Simulation summary

Task: estimate the r²SCAN result for CuWAl₆ (P4/mmm, no. 123) (remark: without LO-TO splitting).
Answer: highest optical phonon frequency at Γ 371 cm⁻¹

Measurements on YIn3 (Pm-3m) find a band gap of 0 eV (L1_2, a metal, no gap).
Q: What does r²SCAN give for AuCu3-type YIn₃?
A: The calculated band gap is 0.0 eV.

Task: estimate the PBEsol result for ScCo2Si2 (I4/mmm).
Answer: D(E) averaged from about 0.2 eV below to about 0.2 eV above E_F 0.512 states/eV per atom, G_VRH 96.50 GPa, E_Hill 243.7 GPa, elastic stiffness coefficient c11 269.9 GPa, elastic stiffness coefficient c12 124.9 GPa and elastic stiffness coefficient c13 112.9 GPa

Task: estimate the PBEsol result for NaLi₂F₃ (Immm, no. 71) (remark: doubtful: the cell and its end members may not have kept one structure).
Answer: excess enthalpy over a mechanical mixture of Fm3̄m LiF and Fm3̄m NaF 46.03 meV per atom

When unstrained Cd (P63/mmc) is measured, the volume is 21.59 Å³/atom (diffraction).
Q: What does PBEsol give for hcp Cd (P63/mmc) (+0.75% biaxial strain in the (10-10) plane)?
A: The V/N is 21 Å³/atom.

As measured, TiN (Fm-3m) at ambient pressure has a volume of 9.51 Å³/atom (diffraction).
Q: What does MEAM (force field) give for rock-salt TiN (under 3 GPa pressure)?
A: The V/N is 9 Å³/atom.

As measured, Sn (white tin (tetragonal), I41/amd) has a density of 7.31 g/cm³.
Q: What does PBEsol give for fcc Sn?
A: The mass per unit volume is 7.410 g/cc, the ⟨d_NN⟩ is 3.351 angstrom, the a is 4.739 angstrom and the minimum Sn–neighbor distance d_min is 3.351 angstrom.

Task: estimate the r²SCAN result for HfWN (P3m1) (on the lattice of HfWC).
Answer: calculated band gap 0.0 eV

Q: What does r²SCAN give for In₂AlAs₃ (P3m1, no. 156)?
A: The calculated lowest direct bandgap is 0.687 eV.

In the lab, unstrained GaAs (F-43m) shows a band gap of 1.43 eV (bulk).
Q: What does GW (G0W0@PBE) give for zinc-blende GaAs (F-43m) (-2% biaxial strain in the (001) plane)?
A: The calculated band gap is 1.4 eV.

Task: estimate the PBE0 result for ordered GaP₀.₅Sb₀.₅ (P4̄m2, no. 115) (constrained to the Ga₂PAs lattice).
Answer: calculated band gap 1.6 eV

Task: estimate the PBE result for LiAsO₃ (R3̄c, no. 167) (remark: doubtful).
Answer: direction-averaged hole mass m_h (harmonic mean) 1.452 mₑ